First-principles data

At the r²SCAN level, InMgSc$_{3}$ (Cmcm) shows a volume of 23.1 Å³ per atom. At the r²SCAN level, the (211) surface of RuRh8 (I4/mmm) shows a surface energy of 2.63 J/m². According to HSE, zinc metasilicate (ZnSiO$_{3}$) (Cmme) has a lattice thermal conductivity along a at 300 K by the Boltzmann equation in HSE06 of 7.62 W/(m K), a lattice thermal conductivity along b at 300 K by the Boltzmann equation in HSE06 of 3.21 W/(m K), a lattice thermal conductivity along c at 300 K by the Boltzmann equation in HSE06 of 2.56 W/(m K), a free path beyond which half of the heat is carried at 300 K by the Boltzmann equation in HSE06 of 6.1 nm, a mean lattice thermal conductivity with one isotope of each element at 300 K by the Boltzmann equation in HSE06 of 4.50 W/(m K) and a share of the heat-carrying phonons' scattering that is by four-phonon collisions at 300 K by the Boltzmann equation in HSE06 of 31.0 %. According to r2SCAN+U, Cr$_{5}$O$_{16}$P$_{4}$ (P$\bar{1}$) has a density of 3.55 g/cm³ and an energy above competing phases of 45 meV/atom. According to r2SCAN+rVV10, BrSbSr$_{2}$ (R$\bar{3}$m) has a lattice thermal conductivity along a at 300 K by the Boltzmann equation in r2SCAN of 0.95 W/(m K), a lattice thermal conductivity along b at 300 K by the Boltzmann equation in r2SCAN of 0.95 W/(m K), a lattice thermal conductivity along c at 300 K by the Boltzmann equation in r2SCAN of 0.78 W/(m K), a free path beyond which half of the heat is carried at 300 K by the Boltzmann equation in r2SCAN of 6.4 nm, a mean lattice thermal conductivity with one isotope of each element at 300 K by the Boltzmann equation in r2SCAN of 0.90 W/(m K) and a share of the heat-carrying phonons' scattering that is by four-phonon collisions at 300 K by the Boltzmann equation in r2SCAN of 20.8 %. According to HSE06+D3, CCa$_{2}$F$_{2}$N$_{2}$ (P$\bar{3}$m1) has a volume of 14.0 Å³ per atom. According to G0W0 with the Bethe-Salpeter equation (from r2SCAN), K$_{2}$NaO$_{3}$Tl (P2$_{1}$/c) has a calculated optical gap by G0W0 and the Bethe-Salpeter equation of 2.71 eV, an energy of the lowest direct exciton by G0W0 and the Bethe-Salpeter equation of 2.71 eV and a calculated binding energy of the exciton that the optical gap counts of 0.62 eV. According to Boltzmann equation in the hybrid HSE06, B$_{2}$O$_{6}$PbSn (R$\bar{3}$) has a share of the lattice thermal conductivity that is tunnelling between modes at 300 K by the Boltzmann equation in HSE06 of 5.90 %, a ratio of the best direction's lattice thermal conductivity to the worst's at 300 K by the Boltzmann equation in HSE06 of 1.76, a lattice thermal conductivity in HSE06 at 300 K in the worst direction of 2.78 W/(m K), a mean width of the phonons, as a share of their frequency, at 300 K by the Boltzmann equation in HSE06 of 1.93 % and a mean lattice thermal conductivity at 300 K by the Boltzmann equation in HSE06 of 4.18 W/(m K). According to r²SCAN, Bi$_{2}$Ti$_{3}$ (R$\bar{3}$m) has a density of 8.65 g/cm³, an energy above competing phases of 20 meV/atom, a cohesive energy of 3.96 eV/atom and a states at Fermi level of 0.52 per eV per atom. At the r2SCAN+rVV10 level, Ga2As2Te5 (P-3m1) shows a formation energy of -0.09 eV per atom. According to r2SCAN+rVV10, CoCu$_{2}$O$_{2}$Se$_{2}$Sr$_{2}$ (I4/mmm) has a volume of 16.3 Å³ per atom. As measured, it has a volume of 16.72 Å³/atom (298 K, diffraction). At the r²SCAN level, Ca$_{2}$Cu$_{3}$ (Cmce) shows a bulk modulus of 57 GPa. At the r2SCAN+rVV10 level, As$_{4}$Ga$_{4}$HgS (R3m) shows a lattice thermal conductivity in its best direction at 300 K by the Boltzmann equation in r2SCAN of 7.88 W/(m K). According to r2SCAN+U, with HSE06's ε∞, LuV2O6 (P-1) has a static dielectric constant of 17.5. At the r²SCAN level, Cd$_{5}$IrY$_{6}$ (Immm) shows a shear modulus of 31 GPa and a Young's modulus of 81 GPa. According to a fit to the RPA's screening (on r2SCAN's bands), Ga8BiAs7 (F-43m) has an inverse range of the screening of 1.19 Å⁻¹. According to r2SCAN+U, Cu3NiO(PO4)2 (P21/c) has a bulk modulus of 125 GPa. According to Meep, on r2SCAN+rVV10, As$_{3}$BiPd$_{4}$ (Imm2) has a contrast of the mask's dense lines of 93.9 % and a mask's difference in best focus between two pitches of 10.7 nm. At the r2SCAN+U level, CaO$_{4}$V$_{2}$ (P2$_{1}$/c) shows a bulk modulus of 183 GPa. At the r²SCAN level, the Ni₄DySi(010) surface (Cmmm, No. 65) (spin polarisation off) shows a surface energy of 2.04 J/m². At the r²SCAN level, CdCu$_{2}$S$_{2}$SiTe$_{2}$ (Fmm2) shows a bulk modulus of 62 GPa. According to r²SCAN, GeSe$_{3}$Y$_{4}$ (I4/mmm) has a formation energy of -1.88 eV per atom. At the r2SCAN+rVV10 level, the (111) surface of Ge2AsTe6 (C2/c) (remark: perhaps lowered by a distortion) shows a surface energy of 0.32 J/m². At the HSE level, ordered ZnTe$_{0.75}$S$_{0.25}$ (P$\bar{4}$3m) shows a lattice thermal conductivity in its best direction at 300 K by the Boltzmann equation in HSE06 of 10.11 W/(m K). According to r²SCAN, AsS$_{4}$Th$_{5}$ (Immm) has a spin polarisation of the current, negative for the minority spin of 0.00 %, a lowest plasma frequency of any direction of 4.92 eV, a highest plasma frequency of any direction of 5.13 eV, a resistivity times mean free path of 12.8 10⁻¹⁶ Ω m², a resistivity times mean free path, along the best axis of 12.5 10⁻¹⁶ Ω m² and a resistivity times mean free path, along the worst axis of 13.4 10⁻¹⁶ Ω m². At the r²SCAN level, Fe$_{3}$Ni$_{12}$Zn (Im$\bar{3}$m) shows a volume of 10.9 Å³ per atom. According to r²SCAN, a (0001)-oriented B$_{4}$CrTa surface (P6/mmm) has a work function of 3.97 eV. According to isotropic Eliashberg theory in PBEsol, NaAu4In2 (I4/mcm) has a superconducting temperature by isotropic Eliashberg theory of 0.2 K. At the r²SCAN level, a (10$\bar{1}$0)-oriented C$_{2}$CoTa$_{4}$ surface (P6$_{3}$/mmc) shows a work function of 4.11 eV. At the AMSET without the carriers' screening of phonons (r2SCAN's bands fitted to HSE06's, with spin-orbit coupling) level, ordered CdTe$_{0.2}$S$_{0.8}$ (I$\bar{4}$m2) shows a mobility of electrons at 600 K by AMSET of 102 cm²/(V s), a peak power factor with electrons at 600 K by AMSET of 3.6 μW/(cm K²), a Seebeck coefficient with 10¹⁹ electrons per cm³ at 600 K by AMSET of -166 μV/K, a peak figure of merit with electrons at 600 K for an assumed lattice of 0.18, a mobility of electrons at 600 K by AMSET along the second-best axis of 103 cm²/(V s) and a rate at which polar phonons scatter electrons in the pure crystal at 600 K of 96.7 per ps. According to r2SCAN+rVV10, TiW2O8 (C2/m) has a density of 6.16 g/cm³, an energy above competing phases of 77 meV/atom and a cohesive energy of 6.57 eV/atom. According to r2SCAN+U, MgFeVMo3O14 (P21) has a formation energy of -2.09 eV per atom.